Simulation summary

With GGA-PBE, we obtain for spinel CdIn2Se4 a bulk modulus of 51 GPa. When unstrained MgO (Fm-3m) is measured, the band gap is 7.8 eV (direct). Calculations on MgO ((001) in-plane biaxial strain of +1.2%) with PBE0@PBE yield a calculated band gap of 6.73 eV. With GGA-PBEsol, we obtain for BaCaSb4 (Pm) (remark: doubtful) a density of states within about 0.2 eV of the Fermi level of 0.261 states/eV per atom. With GFN1-xTB (tight binding), we obtain for rhombohedral C5PbSi4 (#160) (+2.4% equibiaxial strain in (0001), other strain components zero) a hole mass (harmonic mean over directions) of 1.465 m_e, an energy relative to the unstrained cell of 19.32 meV/atom and a mean in-plane stress, positive in tension of 9.912 GPa. In the lab, unstrained O2Ti (P21/c) shows a volume of 8.68 Å³/atom (diffraction). Calculations on baddeleyite O2Ti ((010) in-plane biaxial strain of -1%) with PET-OMat-S (machine-learned potential) yield a volume of 9.8 Å³/atom. With GGA-PBEsol, we obtain for trigonal N3NbV2 (#164) (cell parameters taken from Hf2NbN3) a mean distance to the nearest neighbour of 2.202 Å and a mean distance from the V site to its 6 nearest neighbours of 2.209 Å. Calculations on Nb2MoRu9 (P4/mmm) with GGA-PBEsol yield a density of states within about 0.4 eV of the Fermi level of 1.040 states/eV per atom. Calculations on Ru2O3 (R-3c) with GGA-PBEsol yield a volume of 10.3 Å³/atom. Calculations on cubic Co2Nb (#227) (cell parameters taken from MoCo2) with GGA-PBEsol (remark: without LO-TO splitting) yield a highest zone-center phonon of 409 cm-1. With LDA+SOC, we obtain for rhombohedral BiO3Sc (#161) ((0001) in-plane biaxial strain of -0.5%) a calculated smallest direct gap of 2.747 eV. Calculations on monoclinic CdHgS4Zn2 (#8) (external pressure of 6 GPa) with Stillinger-Weber (force field) yield a volume of 20.8 Å³/atom. With GGA-PBE, we obtain for monoclinic AgCrS4Zr (#10) a density of 4.354 g/cm³, a mean distance to the nearest neighbour of 2.492 Å, a lattice constant a of 6.126 Å, a lattice constant b of 3.609 Å, a lattice constant c of 6.547 Å and a β of the conventional cell of 92.01 °. With LAK, we obtain for CsRbSnBrI5 (Imm2) (remark: doubtful) a hole mass (harmonic mean over directions) of 0.885 m_e. Calculations on rhombohedral La2NP (#166) ((0001) in-plane biaxial strain of -4.5%) with GGA-PBE yield a strain normal to the (0001) plane of 3.583 %. Calculations on trigonal AlBN2 (#156) ((0001) in-plane biaxial strain of -1%) with GGA-PBEsol yield a lattice constant a of 2.823 Å, a lattice constant c of 4.682 Å, a density of 3.383 g/cm³, a mean distance to the nearest neighbour of 1.636 Å, a shortest distance from Al to its first shell of neighbours of 1.792 Å and a longest distance from Al to its first shell of neighbours of 1.890 Å. Calculations on trigonal CdMgS4Zn2 (#156) (ordered P3m1 structure with 30% unlike-atom pairs) with r²SCAN yield a calculated band gap of 2.21 eV. Calculations on CuCrNI (R3m) (at 2 GPa) with rev-vdW-DF2 (remark: not the ground state) yield a calculated band gap of 0.00 eV. Calculations on monoclinic MoSi6W2 (#12) ((010) in-plane biaxial strain of +1%) with MACE-MPA-0 (machine-learned potential) yield a volume of 13.7 Å³/atom. With MACE-MPA-0 (machine-learned potential), we obtain for hexagonal CORu2 (#187) a lowest optical phonon at the zone centre (negative if imaginary) of -28.32 cm⁻¹. With HSEsol, we obtain for a 2D slab of CdI2 (biaxially strained in plane by +1%) a calculated smallest direct gap of 3.678 eV. With GGA-PBEsol, we obtain for hexagonal GaNi6Sn (#187) ((0001) in-plane biaxial strain of +2.4%) a calculated band gap of 0.00 eV. With optB88-vdW, we obtain for orthorhombic Hf3N6NbTi2 (#38) a calculated band gap of 0.00 eV. With rev-vdW-DF2, we obtain for monoclinic ordered Sn0.75Ge0.25O (#12) (-1.5% strain applied along the [001] axis) (remark: doubtful: the gap is so narrow that the bands may be inverted) an electron effective mass of 0.28 m_e. Calculations on Bi5Sb3 (R3m) with PET-OMAD-S (machine-learned potential) yield a lowest optical phonon at the zone centre (negative if imaginary) of 30.20 cm⁻¹. In the lab, FeTi (Pm-3m) shows a volume of 13.18 Å³/atom (diffraction). Calculations on cubic FeTi (#221) with WC yield a volume of 12.5 Å³/atom. Calculations on trigonal S (#154) with rev-vdW-DF2 yield an electron effective mass of 0.58 m_e. As measured, unstrained BiFeO3 (R3c) has a density of 8.38 g/cm³ (bulk). As measured, unstrained BiFeO3 (R3c) has a = 5.572, c = 13.853 Å (295 K, X-ray powder diffraction). Calculations on rhombohedral BiFeO3 (#161) ((0001) in-plane biaxial strain of +0.5%) with GGA-PBEsol (remark: not the ground state) yield a lattice constant a of 5.487 Å, a lattice constant c of 13.31 Å, a density of 8.981 g/cm³, a mean distance to the nearest neighbour of 2.035 Å, a shortest distance from Bi to its first shell of neighbours of 2.374 Å and a longest distance from Bi to its first shell of neighbours of 2.438 Å. When WS2 (R3m) is measured, the optical gap is 2.07 eV (3R). Calculations on WS2 (R3m) with HSE06 yield a calculated band gap of 1.47 eV. With r²SCAN, we obtain for orthorhombic CGeSZn (#25) a lowest optical phonon at the zone centre (negative if imaginary) of 135.6 cm⁻¹. Calculations on tetragonal NaPPdSe4 (#140) ((100) in-plane biaxial strain of -1%) with PBE0@PBE yield a calculated band gap of 2.27 eV. With r²SCAN, we obtain for Ga3Sb2As (P3m1) (remark: doubtful) a density of states within about 0.2 eV of the Fermi level of 0.018 states/eV per atom. With CHGNet 0.3.0 (machine-learned potential), we obtain for SnGe3Si2N8 (Pm) (+1.6% biaxial strain in the (001) plane, other dimensions held) an energy relative to the unstrained cell of 6.855 meV/atom and a mean in-plane stress, positive in tension of 5.104 GPa.